Formula; Space group; Case; Theory; Remark; Result; experimental value
trigonal SnPb3Ge4; P3m1, no. 156; -; hybrid DFT (HSE06); -; calculated band-gap energy 0.00 eV; -
orthorhombic Ta4Nb2Mo; Cmmm, no. 65; -; HSE12; -; average volume per atom 18.0 Å³ per atom; -
tetragonal SnTiO3; -; -; DFT-PBEsol; -; average volume per atom 13.0 Å³ per atom; -
cubic BaHfIrAl; F-43m, no. 216; -; SCAN; doubtful: the gap is so narrow that the bands may be crossed or inverted; calculated lowest direct band-gap energy E_dir 0.845 eV; -
zinc-blende BP; F-43m; +2% uniaxial strain along [110]; WC; -; "strain energy Es 5.016 meV per atom; uniaxial stress (tension positive) 7.250 GPa"; -
N; C2/c; at 8 GPa; r²SCAN+D3(BJ); -; calculated lowest direct band-gap energy E_dir 7.085 eV; N2 (Pa-3): optical gap 8.5 eV (film, 6 K, VUV absorption)
zincblende MnN; F-43m, no. 216; -; hybrid DFT (HSE06); -; calculated lowest direct band-gap energy E_dir 0.396 eV; -
orthorhombic YTeBr; Pmmn, no. 59; -1% biaxial strain in the (001) plane; PET-MAD-S 1.6+D3(BJ) (machine-learned potential); -; lowest optical phonon frequency at Γ (imaginary shown as negative) 43.09 cm-1; -
ZnCN2; R-3m; -; DFT (LDA); -; E_form -0.32 eV per atom; -
CsKPH; P3m1; -; BEEF-vdW; -; E_form -0.31 eV per atom; -
trigonal RbCsPtC2; P3m1, no. 156; -; hybrid DFT (HSE06); -; E_form -0.13 eV per atom; -
KNa2Au3BiSb; R3m; -; SOGGA; -; bulk modulus B0 31 GPa; -
Ca6S5Te; C2/m; -; PET-OMAD-S (machine-learned potential); -; bulk modulus B0 54 GPa; -
chalcopyrite CuInS2; I-42d, no. 122; -; DFT-PBEsol; -; "lowest optical phonon frequency at Γ (imaginary shown as negative) 72.38 cm-1; average κL at 300 K 11.74 W/mK; lattice contribution to the thermal conductivity normal to the c axis at 300 K 11.52 W/mK; lattice contribution to the c-axis thermal conductivity at 300 K 12.18 W/mK; directionally averaged lattice thermal conductivity at 300 K without isotope scattering 11.81 W/mK"; thermal conductivity 0.037 W/(cm K) (chalcopyrite)
BaSnF4; P4/mmm; -; MS1; -; average volume per atom 18.3 Å³ per atom; -
tetragonal Sr4Sb2O; I4mm, no. 107; -; r²SCAN+D3(BJ)-ATM; -; calculated band-gap energy 1.36 eV; -